* γ′-NbCo3: GGA-PBEsol lowest zone-centre optic mode frequency (negative when imaginary) 191.4 cm-1
* In2Al3P2As3 (space group R3m, no. 160), at 8 GPa: GGA-PBEsol (remark: without LO-TO splitting) top zone-centre optical mode 468 cm-1
* Ge2Si3C3Sn2 (space group R3m, no. 160): optB88-vdW (remark: doubtful: it includes the strain energy of another functional's geometry) E_form 0.35 eV/atom
* La2CrO4 (space group I4/mmm, no. 139): DFT-LDA (remark: doubtful: it includes the strain energy of another functional's geometry) E_form -3.16 eV/atom
* Pt2Co2SiGe3 (space group Pm): MACE-MPA-0 (machine-learned potential) compression modulus 156 GPa
* BaMg2P2 (space group P-3m1, no. 164), +2.25% (0001) biaxial strain: PET-OMat-S+D3(BJ) (machine-learned potential) V/N 25.2 Å^3/atom
* 15R-zinc sulfide: PET-OMat-S (machine-learned potential) energy relative to the P63mc (form 1) phase 0.25 meV/atom
* Li2IrReO6 (space group R3, no. 146), -1% (0001) biaxial strain: SevenNet-0 (machine-learned potential) V/N 10.1 Å^3/atom
* WS2 (tungsten disulfide), nanosheet: GGA-PBE IP 5.69 eV
* HfGeSi2O8 (space group I-4m2, no. 119): GGA-PBE conduction-band effective mass 0.37 m0
* Ge2SnTiO6 (space group Fm-3m, no. 225), at 3 GPa: MACE-MPA-0 (machine-learned potential) V/N 12.2 Å^3/atom
* Ta2Mo3C5 (space group P-6m2, no. 187): SevenNet-l3i5 (machine-learned potential) E_form -0.15 eV/atom
* CuS2 (copper disulfide) (space group Pnnm, no. 58), under uniaxial strain of +1.5% in the [100] direction: PET-OMat-S (machine-learned potential) V/N 16.7 Å^3/atom; vs measured: unstrained CuS2 (P21): volume 15.50 Å³/atom (293 K, diffraction)
* Ta2AsP (space group Imm2, no. 44), -3% (001) biaxial strain: r2SCAN meta-GGA lattice parameter a 3.264 Å, unit cell dimension b 3.300 Å, unit cell dimension c 11.94 Å, crystal density 12.09 g/cm^3, mean distance to the closest neighbouring atom 2.523 Å, min. P–1NN distance 2.509 Å
* D022 tantalum trialuminide (space group I4/mmm, no. 139), under uniaxial strain of +2% in the [001] direction: vdW-DF-C09 lowest zone-centre optic mode frequency (negative when imaginary) 150.8 cm-1
* ZrHfO4 (space group R-3m, no. 166): GGA-PBEsol lattice parameter a 3.571 Å, unit cell dimension c 17.50 Å, crystal density 8.604 g/cm^3, mean distance to the closest neighbouring atom 2.185 Å
* Ru3Rh (space group P-6m2, no. 187), -0.5% (0001) biaxial strain: GGA-PBE V/N 13.7 Å^3/atom
* Mg3ZnO4 (space group P4/mmm, no. 123): DFT-LDA V/N 9.3 Å^3/atom
* orthorhombic Ca3NAs: GGA-PBEsol lattice parameter a 6.646 Å, unit cell dimension b 9.442 Å, unit cell dimension c 6.646 Å, crystal density 3.331 g/cm^3, mean distance to the closest neighbouring atom 2.508 Å, min. Ca–1NN distance 2.372 Å; vs measured: a = 6.711, b = 9.52, c = 6.716 Å (diffraction, on the paper's own axes)
* InGa2BAs4 (space group P3m1): PET-OMat-S (machine-learned potential) E_form -0.01 eV/atom
* orthorhombic copper(II) selenide, under uniaxial strain of +0.75% in the [001] direction: r2SCAN meta-GGA electronic density of states near the Fermi level (within about 0.4 eV) 0.341 states/eV per atom, E_strained − E_unstrained 0.352 meV/atom, stress along the uniaxial loading direction (positive for tension) 0.807 GPa
* delta-vanadium nitride: GGA-PBEsol electronic density of states near the Fermi level (within about 0.2 eV) 0.832 states/eV per atom, average Fermi velocity 4.452 10⁵ m/s, GH 172.5 GPa, aggregate Young's modulus Y (VRH) 444.0 GPa, elastic constant C11 694.0 GPa, elastic constant C12 174.5 GPa; vs measured: shear modulus 142 GPa (NaCl type), Young's modulus 357 GPa (NaCl type); VN (cubic, Fm-3m): C11 530 GPa (epitaxial single-crystal film on MgO(001), 1.2 um thick, SAW velocity directional variation), C12 142 GPa (epitaxial single-crystal film on MgO(001), 2.6 um thick, SAW velocity directional variation)
* CoCuGe2 (space group Pnnm, no. 58): RPBE E_form -0.02 eV/atom
* MgScSe2I (space group I-4m2, no. 119), sheared by +0.75% between the [001] and [100] axes: GGA-PBEsol E_strained − E_unstrained 0.056 meV/atom, shear stress component 0.082 GPa